Simulation summary

Compound & Symmetry & Method & Remark & Calculated band gap [eV] & experiment \\
\hline
Cs7CuSn8I8O48 & P3, No. 143 & r²SCANh & - & 1.68 & - \\
Cs2Cd2O3 & C2/m, No. 12 & G0W0 with spin-orbit coupling & - & 2.61 & - \\
Sr2IrTaO6 & P2_1/c, No. 14 & r²SCAN & - & 1.92 & - \\
Pr3Cu3Sb4 & I-43d & HSE & 4f levels left out & 0.45 & - \\
TlZr2Se4 & Cmcm, No. 63 & r²SCAN+rVV10 & - & 0.00 & - \\
HfS2 & R-3m & HSE06+D3 & - & 1.46 & HfS2 (P-3m1): band gap = 1.7 eV \\
In8Ga23IrO48 & P1, No. 1 & HSE & - & 1.87 & - \\
W7Sb4S14 & P-3 & DD-r²SCANH with spin-orbit coupling & - & 0.99 & - \\
K2ZrO2(O2) & Pbcn, No. 60 & an optimally tuned hybrid with spin-orbit coupling & - & 7.60 & - \\
K2CuAlF6 & I4/mmm, No. 139 & r²SCAN+rVV10 & - & 1.95 & - \\
beta-white P & - & r²SCAN+rVV10 & - & 3.18 & band gap = 1.9 eV (fibrous red phosphorus) \\
AcGaO3 & R-3c & r²SCAN & - & 3.85 & - \\